Computed values

orthorhombic Pd4Pt2Ge3 (Amm2) by DFT-HSE06 → E_form -0.70 eV/atom
rhombohedral LaFeCo2 (R-3m) by SevenNet-0 (machine-learned potential) → C44 10.53 GPa, Poisson's ratio (Voigt–Reuss–Hill average) 0.348, polycrystalline longitudinal sound velocity 3.788 km/s, transverse acoustic velocity v_T in polycrystalline form 1.828 km/s, Debye temperature from elastic wave velocities 234.8 K
rhombohedral HfSi5C6 (R3) by MS1 → mean atomic volume 11.2 Å^3/atom
cubic CdO2 (Pa-3), -2.4% biaxial strain in the (110) plane by r2SCANh+SOC → calculated min. direct gap 2.895 eV, strain energy 7.643 meV per atom, mean in-plane stress (negative in compression) -4.095 GPa
trigonal BaCaZn2Pb2 (P-3m1) by DFT-r2SCAN → D(E) averaged from about 0.2 eV below to about 0.2 eV above E_F 0.154 states/eV per atom
monoclinic Ca4Pd4ZnAg (C2/m) by DFT-PBEsol → calculated VBM–CBM gap 0.00 eV
zinc blende InP, -1% biaxial strain in the (110) plane by CHGNet 0.3.0 (machine-learned potential) (remark: without LO-TO splitting) → highest Γ-point phonon frequency 213 cm-1; vs measured: unstrained InP (zinc blende (B3), F-43m): highest zone-centre phonon 306.9 cm⁻¹ (confocal micro-Raman)
tetragonal KNaCdTe2 (I-4m2) by SCAN+rVV10 → hole eff. mass (directional harmonic avg.) 0.500 m_0
tetragonal Ta2WNi (P4/mmm) by SevenNet-l3i5 (machine-learned potential) → lowest ω_opt(Γ) (< 0 if imaginary) 89.43 cm-1
tetragonal NiCuIn4 (P4/mmm) by DFT-r2SCAN → E_form -0.14 eV/atom
rhombohedral InGa3TlSb5 (R3m) by DFT-PBEsol → E_form -0.03 eV/atom
CaBe2N2 (I4/mcm) by DFT-PBEsol → bulk modulus 118 GPa
cubic CaMgZnAl (F-43m), at 1.5 GPa by WC → lowest ω_opt(Γ) (< 0 if imaginary) 141.6 cm-1
Al4N3P (P-43m), at 12 GPa by DFT-PBEsol → mean atomic volume 11.8 Å^3/atom
LaCd5 (P6/mmm) by DFT-r2SCAN → E_form -0.27 eV/atom
HfRe (Pm-3m) by SevenNet-0 (machine-learned potential) → bulk modulus 203 GPa